{"formula": "Rb4Ge(P2Se6)2", "sg": "Pca21", "xc": "LDA", "computed lowest direct bandgap [eV]": 1.24}
{"formula": "hexagonal tungsten tetraboride (WB4)", "sg": "P6_3/mmc", "xc": "HSEsol", "C33 [GPa]": 1075, "C44 [GPa]": 191, "C66 [GPa]": 239}
{"formula": "LuNi2B2C", "sg": "I4/mmm", "xc": "rVV10", "formation energy per atom [eV/atom]": -0.46}
{"formula": "Cu12Sb4S13", "sg": "I-43m", "xc": "HSE06+D3", "magnetization M [μ_B/atom]": 0.07}
{"formula": "tetragonal copper cobalt tin sulfide (Cu2CoSnS4)", "sg": "I-42m", "xc": "GGA-PBE", "Co spin moment [Bohr magnetons]": 1.95}
{"formula": "Cu2MnAl Heusler alloy", "sg": "Fm-3m", "xc": "r²SCAN", "a-axis lattice constant [angstrom]": 5.912, "experiment": "a = 5.91 Å (Fe3Si type (L2_1))"}
{"formula": "schafarzikite (FeSb2O4)", "xc": "PET-OMat, harmonic, on a structure that the potential relaxed and DFT didn't", "remark": "without LO-TO splitting", "ω_max(Γ) [cm^-1]": 696, "experiment": "highest zone-centre phonon = 709 cm⁻¹ (polarised Raman)"}
{"formula": "α-cadmium arsenide", "sg": "I4_1/acd", "xc": "MS2", "a-axis lattice constant [angstrom]": 12.606, "c lattice constant [angstrom]": 25.395, "experiment": "a = 12.633, c = 25.427 Å (low-temperature tetragonal, ordered defect antifluorite, single crystal, 100 K, single-crystal X-ray diffraction)"}
{"formula": "cubic aluminum phosphide", "xc": "PBEsol, Reuss's bound at 300 K, on the crystal relaxed again in that", "incompressibility [GPa]": 85, "experiment": "bulk modulus = 95 GPa"}
{"formula": "monoclinic Nb3Se5Cl7", "sg": "P2_1/m", "xc": "revPBE+D3", "formation energy per atom [eV/atom]": -1.01}
{"formula": "diaspore (aluminum oxyhydroxide)", "sg": "Pnma", "xc": "vdW-DF2", "incompressibility [GPa]": 130, "experiment": "bulk modulus = 145.3 GPa (ultrasonics by Haussühl)"}
{"formula": "tetragonal triuranium silicide", "xc": "PBE+D3", "formation energy per atom [eV/atom]": -0.26, "experiment": "formation enthalpy = -22 kcal/mol (298 K)"}
{"formula": "orthorhombic mercuric sulfate (HgSO4)", "sg": "Pmn2_1", "xc": "optB88-vdW", "a-axis lattice constant [angstrom]": 6.651, "b-axis lattice constant [angstrom]": 4.831, "c lattice constant [angstrom]": 4.894, "experiment": "a = 6.581, b = 4.785, c = 4.821 Å (diffraction, on the paper's own axes)"}
{"formula": "ZnTe", "sg": "F-43m", "xc": "GGA-PBEsol", "incompressibility [GPa]": 50, "experiment": "bulk modulus = 50.9 GPa"}
{"formula": "orthorhombic palladium silicide Pd3Si", "sg": "Pnma", "xc": "r²SCAN", "volume per atom [Å³/atom]": 14.5}
{"formula": "orthorhombic potassium silver vanadium oxide KAg11V4O16", "sg": "Pbca", "xc": "revPBE+D3", "computed lowest direct bandgap [eV]": 0.80}
{"formula": "CdI2-type titanium dichloride", "xc": "GGA-PBEsol", "magnetization M [μ_B/atom]": 0.00}
{"formula": "tetragonal C12A7 (Ca12Al14O33)", "sg": "I-4", "xc": "BLYP", "formation energy per atom [eV/atom]": -3.29, "experiment": "Ca12Al14O33 (I-43d): formation enthalpy = -19374 kJ/mol, or -3.4034 eV/atom (298 K)"}
{"formula": "orthorhombic strontium tin selenide Sr2SnSe5", "sg": "P2_12_12", "xc": "r²SCAN", "computed lowest direct bandgap [eV]": 1.38}
{"formula": "cubic barium silver germanide Ba4Ag3Ge20", "sg": "Pm-3n", "xc": "HSE06+D3", "volume per atom [Å³/atom]": 22.8, "experiment": "volume = 23.59 Å³/atom (diffraction)"}
{"formula": "cubic cobalt(II,III) oxide", "xc": "optB88-vdW", "volume per atom [Å³/atom]": 9.4, "experiment": "volume = 9.37 Å³/atom (diffraction)"}
{"formula": "Na3WO4Cl", "sg": "P4/nmm", "xc": "HSEsol", "formation energy per atom [eV/atom]": -2.13}
{"formula": "InNbO4", "sg": "P2/c", "xc": "rVV10", "C33 [GPa]": 262, "C44 [GPa]": 65.3, "C66 [GPa]": 53.4}
{"formula": "hexagonal barium manganite (BaMnO3)", "sg": "P6_3mc", "case": "DFT+U geometry obtained with the r2SCAN functional", "xc": "LC-ωPBE", "computed lowest direct bandgap [eV]": 9.31}
{"formula": "perovskite praseodymium scandate", "xc": "HSE06+D3", "static dielectric constant κ": 21.3, "experiment": "PrScO3 (Pnma): static permittivity = 29 (film, along b, microwave microscopy)"}
{"formula": "orthorhombic chromium monoboride", "xc": "r²SCAN+D3", "volume per atom [Å³/atom]": 8.2, "experiment": "volume = 8.55 Å³/atom (diffraction)"}
{"formula": "orthorhombic YGa intermetallic", "sg": "Cmcm", "xc": "MS2", "magnetization M [μ_B/atom]": 0.00}
{"formula": "orthorhombic Cs2MgGe3Se8", "sg": "P2_12_12_1", "xc": "optB88-vdW", "a-axis lattice constant [angstrom]": 7.708, "b-axis lattice constant [angstrom]": 12.603, "c lattice constant [angstrom]": 18.009, "experiment": "a = 7.663, b = 12.724, c = 17.772 Å (293 K, diffraction, on the paper's own axes)"}
{"formula": "rhombohedral lutetium iron oxide LuFe2O4", "sg": "R-3m", "xc": "r²SCAN+U", "remark": "in its own antiferromagnetic order", "magnetization M [μ_B/atom]": 0.00, "experiment": "net moment = 0.414 μB/atom (a saturated moment, from the magnetisation)"}
{"formula": "L12 ErPt3", "xc": "revPBE", "volume per atom [Å³/atom]": 17.5, "experiment": "volume = 16.63 Å³/atom (diffraction)"}
{"formula": "orthorhombic KY(TeO3)2", "sg": "Pnma", "case": "at the r2SCAN geometry", "xc": "CAM-B3LYP", "computed lowest direct bandgap [eV]": 7.24}
{"formula": "trigonal iron(II) iodide (FeI2)", "sg": "P-3m1", "xc": "BLYP", "remark": "it relaxed far from the starting structure", "volume per atom [Å³/atom]": 57.3}